Calculated properties

| crystal | symmetry | case | theory | remark | result | experiment |
|---|---|---|---|---|---|---|
| AlN (aluminium nitride) | P6_3/mmc, #194 | +1.5% uniaxial strain parallel to [11-20] | PBEsol+D3 | - | lowest zone-center optical phonon frequency (negative if imaginary) 181.6 1/cm | - |
| bismuth ruthenium oxide (BiRuO3) | R3c, #161 | under biaxial strain of +1.6% in the (0001) plane | r2SCAN meta-GGA | - | DOS near EF (about ±0.2 eV) 0.650 states/eV per atom | - |
| In3Ga2AlN6 | P3m1 | - | PET-OMat-S (machine-learned potential) | - | atomic volume 13.7 A^3/atom | - |
| 2H-SiC | P63mc | - | r2SCAN meta-GGA | - | formation energy per atom -0.36 eV per atom | SiC (β, cubic, F-43m): formation enthalpy = -65.3 kJ/mol (298 K) |
| TiGeO4 | Cmmm | - | GW (G0W0@PBE) | - | calculated band gap 2.73 eV | - |
| hexagonal close-packed zirconium | - | under biaxial strain of -2.4% in the (0001) plane | DFT (PBEsol) | - | lowest zone-center optical phonon frequency (negative if imaginary) 57.28 1/cm | - |
| HfNbSiGe | Pmmm, #47 | - | PET-OMat-S (machine-learned potential) | - | bulk modulus B 137 GPa | - |
| HfNb2TiO8 | Pm | at 8 GPa | r2SCAN meta-GGA | - | atomic volume 11.3 A^3/atom | - |
| titanium niobium vanadium oxide (Ti2NbVO8) | Cm, #8 | biaxially strained by +2% in the (001) plane, cell otherwise fixed | PET-OMat-S+D3(BJ) (machine-learned potential) | - | strain energy Es 12.31 meV per atom; average in-plane stress (tensile positive) 7.391 GPa | - |
| Pb4SSe3 | Pmm2, #25 | relaxed from a Pmm2 structure | DFT-LDA | - | bulk modulus B 56 GPa | - |
| scandium indium nitride (ScInN2) | P4/mmm, #123 | - | GW (G0W0@PBE) | - | calculated band gap 0.93 eV | - |
| Hf2SnSiO8 | Cmm2 | -1.5% biaxial strain in the (010) plane | DFT (PBE) | - | electron effective mass m* 0.48 m0 | - |
| palladium tantalum niobium sulfide (PdTaNbS6) | - | two-dimensional crystal, +6% uniaxial strain along the shortest lattice vector, other dimensions fixed | DFT (PBE) | - | mean nearest-neighbor separation 2.430 angstrom; thickness d from the bottommost to the topmost atom 3.596 angstrom; minimum first-shell distance around S 2.342 angstrom; longest S–neighbour distance in the first coordination sphere 2.615 angstrom | - |
| ruthenium cobalt nickel silicide (RuCo2NiSi8) | P4/mmm, #123 | - | MACE-MPA-0 (machine-learned potential) | - | bulk modulus B 177 GPa | - |
| magnesium zinc oxide (MgZn4O5) | C2/m, #12 | - | r2SCAN0 | - | calculated minimum direct band gap 4.809 eV | Zn0.8Mg0.2O (alloy, Fm-3m): smallest direct gap = 4.73 eV (film, abstract says band gap) |
| hafnium zirconium nitride (HfZr3N4) | P-3m1, #164 | P-3m1 ordering, 25% unlike pairs | RPBE | - | formation energy per atom -1.72 eV per atom | - |
| TaGe | F-43m | - | DFT (PBE) | - | ρ 8.374 g/cm^3; mean nearest-neighbor separation 2.537 angstrom; lattice parameter a 5.859 angstrom; average of the 4 shortest interatomic distances from the Ta site 2.537 angstrom | - |
| 2H-copper indium oxide | P6_3/mmc, #194 | biaxially strained by -3% in the (0001) plane, cell otherwise fixed | DFT (PBEsol) | doubtful | minimum first-shell distance around Cu 1.817 angstrom; longest Cu–neighbour distance in the first coordination sphere 1.817 angstrom | - |
| cubic perovskite potassium metatantalate | - | -1.5% uniaxial strain parallel to [111] | r2SCAN meta-GGA | doubtful: the result may have an error that comes from the set-up or the analysis | electron effective mass m* 0.43 m0 | unstrained KTaO3 (perovskite, Pm-3m): electron mass = 0.8 m_e (density-of-states, Seebeck coefficient) |
| intermetallic PdAu2Sn | P3m1, #156 | P = 8 GPa | r2SCAN meta-GGA | - | atomic volume 17.6 A^3/atom | - |
| intermetallic Ti3W9Al4 | C2, #5 | under biaxial strain of +0.8% in the (001) plane | DFT (PBE) | - | lattice parameter a 7.140 angstrom; unit-cell edge length b 7.161 angstrom; unit-cell edge length c 9.946 angstrom; ρ 12.45 g/cm^3; mean nearest-neighbor separation 2.569 angstrom; minimum first-shell distance around Ti 2.452 angstrom | - |
| cadmium scandium sulfide (CdSc2S4) | I-4, #82 | - | r2SCAN meta-GGA | - | lattice parameter a 5.741 angstrom; unit-cell edge length c 11.43 angstrom; ρ 2.914 g/cm^3; mean nearest-neighbor separation 2.464 angstrom | - |
| Mo2Se3Te | Pmm2 | -0.75% biaxial strain in the (010) plane | PBE+D3(BJ) | - | atomic volume 20.6 A^3/atom | - |
| scandium yttrium nitride (Sc2YN3) | P-3m1, #164 | - | LAK | doubtful: it includes the strain energy of another functional's geometry | formation energy per atom -1.99 eV per atom | - |